[r²SCAN] trigonal ScHf3N2 (scandium hafnium nitride) (P-3m1): enthalpy of formation = -1.36 eV atom⁻¹
[r²SCAN] tetragonal AgHg2GaSe4 (silver mercury gallium selenide) (I-42m): volume = 27.2 Å³ per atom
[HSEsol] Bi3In5Se12 (Ia-3d): net magnetization = 0.00 Bohr magnetons per atom
[r2SCAN+rVV10] YB4 (P4/mbm): bulk modulus = 185 GPa [lab value: bulk modulus 185 GPa (powder, high-pressure X-ray diffraction)]
[r²SCAN] tetragonal Ta3Pd7Au2 intermetallic (I4/mmm): enthalpy of formation = -0.39 eV atom⁻¹
[RPBE] monoclinic Pd2Pt8Zn intermetallic (C2/m): RPBE ΔE_ads(*H) = -0.43 eV
[r²SCAN] tetragonal CuHgSe2 (copper mercury selenide) (I-42d): bulk modulus = 62 GPa
[r2SCAN+rVV10] tetragonal Y4Cu2AuSb8 (yttrium copper gold antimonide) (P-4m2): shear modulus G = 31 GPa, Young's modulus = 83 GPa